Q: What does DFT (PBEsol) give for ferroelectric LiTaO3 in R3c?
A: The atomic volume is 10.5 A^3/atom.
Experimentally, LiTaO3 (R3c) has a volume of 10.56 Å³/atom (diffraction).

Q: What does Stillinger-Weber (force field) give for Cd₂ZnS₂Se in Imm2, #44?
A: The atomic volume is 24.1 A^3/atom.